First-principles data

IrPd₂NiGe₂ (iridium palladium nickel germanide) (space group P-4m2), [100] axis strained uniaxially by +2.4% | DFT-PBEsol | c: 6.334 Å | volumetric mass density: 11.74 g/cm^3 | ⟨dNN⟩: 2.415 Å | distance from germanium to the closest atom in its first coordination shell: 2.407 Å | longest Ge bond length in the first coordination shell: 2.720 Å | average Poisson strain: -0.927 %
Co3Zn2O8 (space group P63mc), +1% biaxial strain in the (0001) plane, other dimensions held | DFT-r2SCAN | largest atomic spin magnetic moment: 0.692 Bohr magnetons | total energy per atom referenced to zero strain: 2.677 meV atom⁻¹ | mean in-plane stress (negative in compression): 4.585 GPa
Ti-Co-Al compound TiCo₂Al₂ (space group I4mm), [100] axis strained uniaxially by +2% | PET-OMAD-S (machine-learned potential) | mean atomic volume: 12.5 Å^3/atom
BGaP₂ (space group P-4m2) | DFT-PBE | elastic constant C33: 217.0 GPa | elastic constant C44: 97.58 GPa | Poisson's ratio (Voigt–Reuss–Hill average): 0.199 | Vickers hardness HV from an empirical formula: 12.38 GPa | polycrystalline longitudinal elastic wave velocity vl: 7.656 km s⁻¹ | transverse sound velocity vt of the polycrystalline aggregate: 4.695 km s⁻¹
niobium (space group Fm-3m) | SCAN | mean atomic volume: 18.5 Å^3/atom [lab value: Nb (Im-3m): volume = 17.98 Å³/atom (diffraction)]
Ga₂NP (space group P3m1), under biaxial strain of +3% in the (0001) plane | DFT-PBE | perpendicular strain ε⊥ along the (0001) normal: -1.230 %
ordered InGa₀.₅Al₀.₅O₃ (space group Cm), [010] axis strained uniaxially by -2% | DFT-PBE | hole effective mass (harmonic mean over directions): 2.945 m_0
dinickel boride (space group I4/mcm), under biaxial strain of +2% in the (110) plane | DFT-PBE | DOS within ~0.2 eV of EF: 0.627 states/eV per atom | total energy per atom referenced to zero strain: 8.956 meV atom⁻¹ | mean in-plane stress (negative in compression): 7.951 GPa
La₂FeScO₆ (lanthanum iron scandium oxide) (space group P4/mmm), lattice fixed to that of La₂FeAlO₆ | DFT-PBEsol | ⟨dNN⟩: 2.016 Å | mean distance between the scandium site and the 6 closest atoms: 1.922 Å
ordered InP₀.₅As₀.₅ (space group P-4m2) | GFN1-xTB (tight binding) | Voigt–Reuss–Hill shear modulus: 17.16 GPa | VRH-averaged elastic modulus E: 47.00 GPa | elastic constant C11: 85.98 GPa | elastic constant C12: 42.18 GPa | elastic constant C13: 51.71 GPa | elastic constant C33: 78.24 GPa
Ta2O5 (space group Pbam), -1% biaxial strain in the (001) plane | DFT-PBEsol | lowest zone-center optical phonon frequency (negative if imaginary): 50.96 1/cm | average electronic part of the relative permittivity: 4.064 | long-wavelength index of refraction (isotropic average): 2.016 [lab value: unstrained Ta2O5 (phase not stated): electronic permittivity = 4.84 (refractive index squared), refractive index = 2.28 (at 400 nm)]
CKO₂ (space group Pbam) | DFT-PBE | computed band gap: 2.78 eV
LaBiRu2O6 (space group R3) | revTPSS (remark: doubtful: it includes the strain energy of another functional's geometry) | E_f: -1.53 eV per atom
2H-tin disulfide (space group P-3m1) | PBE+D3(BJ) | E_f: -0.53 eV per atom [lab value: formation enthalpy = -40 kcal/mol (298 K)]
Mg₅CdO₆ (magnesium cadmium oxide) (space group Cm) | DFT-r2SCAN (remark: doubtful: it includes the strain energy of another functional's geometry) | E_f: -2.58 eV per atom
Pb₂MnZnO₄ (lead manganese zinc oxide) (space group P4/mmm) | DFT-PBE (remark: not the ground state; doubtful) | DOS within ~0.4 eV of EF: 0.373 states/eV per atom
Fe3Co2Mn (space group P-3m1) | DFT-PBE | volumetric mass density: 8.156 g/cm^3 | ⟨dNN⟩: 2.462 Å | lattice parameter a: 4.029 Å | c: 4.930 Å | mean distance between the manganese site and the 8 closest atoms: 2.465 Å
Pd-Ni compound PdNi₃ (space group P4/mmm) | DFT-PBE | DOS within ~0.2 eV of EF: 1.716 states/eV per atom | spin polarization ratio near the Fermi energy: -78.05 % | largest atomic spin magnetic moment: 0.755 Bohr magnetons
Mn-Ru-Pt-Ni compound MnRuPt₃Ni₃ (space group P4mm) | DFT-PBEsol | net magnetization: 0.92 μ_B/atom
CoNiSi₄ (cobalt nickel silicide) (space group P4/mmm), under 3 GPa | DFT-PBEsol | lowest zone-center optical phonon frequency (negative if imaginary): 188.2 1/cm
La-Pt compound LaPt₅ (space group P6/mmm) | DFT-PBE | DOS within ~0.2 eV of EF: 0.714 states/eV per atom
α-gallium oxide (space group R-3c), under biaxial strain of +1.2% in the (0001) plane | GFN1-xTB (tight binding) | mean atomic volume: 10.6 Å^3/atom [lab value: unstrained Ga2O3 (C2/m): volume = 10.44 Å³/atom (273 K, diffraction)]
tungsten trisulfide (space group P4/mbm) | PBE+D3(BJ) | mean atomic volume: 34.1 Å^3/atom
Ti2CoCu (space group P4mm) | DFT-PBEsol | E_f: -0.14 eV per atom
TiNbO₄ (titanium niobium oxide) (space group I-4m2), +1.6% equibiaxial strain in (001), other strain components zero | PW91 | net magnetization: 0.11 μ_B/atom
GeSb₂Se₂Te₂ (space group Imm2) | DFT-r2SCAN | mean atomic volume: 30.1 Å^3/atom
CoPdSi₂ (cobalt palladium silicide) (space group P2₁), [100] axis strained uniaxially by -2.4% | DFT-PBEsol | longest Co bond length in the first coordination shell: 2.881 Å | average Poisson strain: 0.964 %
HfZrO4 (space group P-4m2) | HSE06@PBE | computed Eg (direct): 6.446 eV
L12 Cu3Ag (space group Pm-3m), -1% biaxial strain in the (001) plane | DFT-r2SCAN (remark: doubtful) | average Fermi velocity: 8.997 10⁵ m/s
Ba2LaRuO6 (space group R-3) | vdW-DF-cx | largest atomic spin magnetic moment: 1.883 Bohr magnetons | energy difference ΔE with respect to the P-1 phase: 0.04 meV atom⁻¹ [lab value: Ba2LaRuO6 (P-1): ordered moment = 1.96 μB (powder, for Ru, neutron diffraction)]
Ti-Sn compound Ti₂Sn (space group P6₃/mmc) | TPSS (remark: doubtful) | DOS within ~0.2 eV of EF: 0.570 states/eV per atom
SeTeW (space group R3m) | optB88-vdW | mean atomic volume: 23.7 Å^3/atom